crystal & symmetry & experiment & functional & remark & highest-frequency Γ mode without LO–TO splitting [cm^-1] \\
\hline
SbBiSe$_2$Te & R3m, No. 160 & highest zone-centre phonon = 186.6 cm⁻¹ (5 K, polarised Raman scattering) & PET-OMAD-S+D3(BJ) (machine-learned potential) & without LO-TO splitting & 196 \\